Computed values

Calculations on Sc2Hf3N4 in P-3m1 with r²SCAN yield a largest atom-resolved magnetic moment of 0.12 μB, a net magnetization of 0.00 T, an abs(P(E_F)) of 0.00 % and an E(lowest non-FM order) − E(FM) of -17.3 meV per magnetic atom.
With evGW0 from r²SCAN, we obtain for Mg2P2Se6 in R-3 an E_g^dir (evGW₀) of 3.78 eV.
With r²SCAN, we obtain for the (20-21) surface of C14 YMg2 in P63/mmc an E_surf of 0.98 J/m^2.
With r²SCAN, we obtain for TbMn2Si2 in I4/mmm a density ρ of 6.49 g/cm^3, an E_hull (compound itself excluded from the hull) of -55 meV per atom and a DOS at E_F of 0.62 per eV per atom.
Calculations on wolframite-type scandium tantalate in P2/c with r²SCAN+rVV10 yield a density ρ of 6.94 g/cm^3 and an E_coh per atom of 7.49 eV atom⁻¹.
With r²SCAN, we obtain for Ca2Cu7Al3 in P2/m a magnetic moment per atom of 0.00 μB/atom.
Calculations on the (21-32) surface of Er2Zr3Sn4 in P63/mcm with r²SCAN yield an E_surf of 1.25 J/m^2.
With vdW-DF-cx, we obtain for Sn5Te6 in R-3m a density ρ of 6.56 g/cm^3, an E_hull (compound itself excluded from the hull) of 12 meV per atom and a DOS at E_F of 0.53 per eV per atom.
With PBEsol, we obtain for the (010) surface of KSn3Te4 in Cmmm (another cut) an E_surf of 0.24 J/m^2.
With r²SCAN, we obtain for the neutral V_Cu defect in Tb4Pt3Cu in Pm (Cu-rich) a defect formation enthalpy ΔH_f of 0.75 eV.
Calculations on the (201) surface of YGa6 in P4/nbm with RPBE yield a RPBE-calculated hydrogen adsorption energy ΔE_H* of 0.01 eV, a RPBE adsorption energy of OH of -0.77 eV and an E_ads(H) − E_ads(OH) (RPBE) of 0.78 eV.
With r²SCAN, we obtain for the (011) surface of MgRu5Ga6 in Immm a work function φ of 3.81 eV.
With r²SCANh, we obtain for Sc3IrO6 in R-3 a volume of 11.7 Å^3/atom.
Calculations on PtC4O2N2H10Cl2 in P-1 with r²SCAN+rVV10 yield a shear modulus of 9 GPa and a modulus of elasticity of 22 GPa.
Calculations on Ti53PdC27N27 in P1 with r²SCAN yield a volume of 9.8 Å^3/atom.
Calculations on BeNi7Sn8(BO3)16 in R-3 with r²SCAN+U yield a volume of 9.3 Å^3/atom.
With r²SCAN, we obtain for DyCd5 in Cmmm a bulk modulus of 61 GPa.
Calculations on potassium chlorate(VII) in Pnma with r²SCAN yield a ΔE_f of -0.71 eV atom⁻¹. In experiments on it, the formation enthalpy is -433.5 kJ/mol (orthorhombic, 298 K).
With r²SCAN, we obtain for the (331) surface of InNbO3 in Fd-3m an E_surf of 0.81 J/m^2.
With HSEsol, we obtain for RbLa2CuW4O16 in P1 a volume of 14.0 Å^3/atom.
Calculations on the neutral V_La defect in La2Ni3IrGe4 in P4mm with r²SCAN yield a change in net magnetic moment per vacancy of 0.00 μB.
With r²SCAN+rVV10, we obtain for Ag2ZnGeTe3S in Cm a ΔE_f of -0.21 eV atom⁻¹.
Calculations on paraelectric barium monoaluminate (gap: HSE06) with the Bethe-Salpeter equation (on r²SCAN's bands) yield a S_1 exciton binding energy (BSE) of 0.832 eV, an energy of the first bright exciton relative to the lowest singlet exciton of 733 meV, an energy of the first non-dark singlet exciton relative to the lowest singlet of 0.000 meV and an exciton singlet–triplet splitting of 89.0 meV.
With r²SCAN, we obtain for cubic BZO in Pm-3m a volume of 14.9 Å^3/atom. Measurements on BaZrO3 (Pm-3m) find a volume of 14.73 Å³/atom (diffraction).